| Formula | Symmetry | Functional | Remark | Result | measured |
|---|---|---|---|---|---|
| orthorhombic barium disilicide | - | HSE06 | - | computed Eg (direct) 1.41 eV; computed band-gap energy (incl. SOC) 1.28 eV | band gap = 1.3 eV; BaSi2 (Pnma): smallest direct gap = 1.39 eV (film, 500 nm, 295 K, direct absorption edge from photocurrent spectrum) |
| tetragonal MoLa2O6 | I4_1/acd | r²SCAN | - | total magnetic moment per atom 0.00 μB/atom | - |
| trigonal Al2GaTi3 (11-20) surface | P-3m1 | r²SCAN | perhaps lowered by a distortion | surface energy per unit area 1.53 J/m2 | - |
| orthorhombic Er3Sb2Se | Immm | r²SCAN | - | bulk modulus K 73 GPa | - |